Computed values

SiO2 (space group Ibam), (010)-plane biaxial strain: -1.2%
functional: DFT (PBEsol)
mean atomic volume: 13 Å3/atom
observed: unstrained SiO2 (P3221): volume 12.54 Å³/atom (diffraction)

Ga2AlSb3 (space group P3m1)
functional: DFT-LDA
mean atomic volume: 28 Å3/atom

K2MgI4 (space group I4/mmm)
functional: PET-MAD-S 1.6 (machine-learned potential)
mean atomic volume: 42 Å3/atom

Cd2SnS2Te (space group P3m1)
functional: r2SCAN+SOC
mean atomic volume: 24 Å3/atom

NaGaO2 (space group R3m)
functional: HSE06 hybrid DFT
mean atomic volume: 10 Å3/atom
observed: NaGaO2 (Pna21): volume 13.12 Å³/atom (diffraction)

Au3Pd (space group Pmm2)
functional: MS-PBEl
mean atomic volume: 16 Å3/atom

Mg3ZnSe4 (space group Amm2), (010)-plane biaxial strain: -1%
functional: CHGNet 0.3.0 (machine-learned potential)
mean atomic volume: 27 Å3/atom

MgPb2SSe2 (space group P-3m1)
functional: DFT-LDA
mean atomic volume: 25 Å3/atom

Sc2S2Se (space group Immm)
functional: WC
mean atomic volume: 22 Å3/atom

Ti3Rh2CoAl3 (space group P-62m)
functional: MACE-MPA-0 (machine-learned potential)
mean atomic volume: 15 Å3/atom

BaSrCu4 (space group Immm)
functional: SG4
mean atomic volume: 23 Å3/atom

CsZnTlF4 (space group I4mm), +2% uniaxial strain along [001]
functional: SevenNet-0 (machine-learned potential)
mean atomic volume: 20 Å3/atom